DFT results

r2SCAN meta-GGA predicts that Lu5Re2O12 (C2/m, #12) has an average volume per atom of 12.5 Å³/atom.
HSE06 hybrid DFT gives Sr4Ta2O9 (P-3c1, #165) an average volume per atom of 15.3 Å³/atom.
r²SCAN+rVV10 gives Bi2SnO5 (Pnma, #62) an average volume per atom of 14.9 Å³/atom.
r2SCAN meta-GGA predicts that Ni7Ge3 (C2/m, #12) has an average volume per atom of 11.3 Å³/atom.
r²SCAN+rVV10 gives Cu2CdGeTe3Se (Cm, #8) an average volume per atom of 26.8 Å³/atom.
DFT (PBEsol) gives ScCuIn2 (Cmcm, #63) an average volume per atom of 19.2 Å³/atom.
r2SCAN meta-GGA gives Zr5Zn4 (I4/mmm) an average volume per atom of 19.0 Å³/atom.
r2SCAN meta-GGA gives GdNbRu2 (P4/mmm, #123) an average volume per atom of 17.9 Å³/atom.
r2SCAN meta-GGA predicts that Hf9W4As (P63/mmc, #194) has an average volume per atom of 20.2 Å³/atom.
r2SCAN meta-GGA gives ScInS3 (R3c, #161) an average volume per atom of 21.8 Å³/atom.
r²SCAN+rVV10 predicts that Li2MgSiS4 (Pmn21) has an average volume per atom of 19.9 Å³/atom.
HSE06 hybrid DFT predicts that W17O47 (P2/m) has an average volume per atom of 13.3 Å³/atom. In experiments on it, the volume is 13.41 Å³/atom (diffraction).
r2SCAN meta-GGA gives ThScSn (P63/mmc) an average volume per atom of 26.0 Å³/atom.
r²SCAN+rVV10 predicts that Tb5SnTe5 (Cm, #8) has an average volume per atom of 31.8 Å³/atom.
r2SCAN meta-GGA predicts that Dy3GaTe2 (Immm, #71) has an average volume per atom of 28.1 Å³/atom.
r2SCAN meta-GGA gives YAu2 (I4/mmm, #139) an average volume per atom of 20.9 Å³/atom.